Computed values

compound & space group & theory & remark & result & measured \\
\hline
WMo2STe3Se2 & Cm, No. 8 & BEEF-vdW & - & ΔH_f -0.41 eV atom⁻¹ & - \\
WRhCu4 & F-43m, No. 216 & PBEsol & - & bulk elastic modulus 235 GPa & - \\
Zr2Ti3VO2 & Imm2, No. 44 & r²SCAN & - & v_L (polycrystal) 6.923 km s⁻¹; v_t (polycrystal) 3.941 km s⁻¹; Θ_D (elastic) 536.4 K & - \\
La4SnSeS2 & I-4m2, No. 119 & HSE06 & - & bulk elastic modulus 69 GPa & - \\
antifluorite Na2Se & Fm-3m & N12 & - & volume 25.8 Å3/atom & volume = 26.31 Å³/atom (diffraction) \\
ordered Ba0.5Sr0.5AgSb0.5As0.5 & C2/m, No. 12 & PET-MAD-S 1.6+D3(BJ) (machine-learned potential) & - & volume 27.5 Å3/atom & - \\
ZrPtSn & F-43m & r²SCAN & - & VRH shear modulus G 70.37 GPa; modulus of elasticity (Hill average) 182.0 GPa; elastic stiffness c11 228.2 GPa; elastic stiffness c12 105.9 GPa; elastic stiffness c44 77.31 GPa & - \\
Ba2SrNa & P4mm, No. 99 & PBEsol & without LO-TO splitting & ω_max(Γ) 123 cm-1 & - \\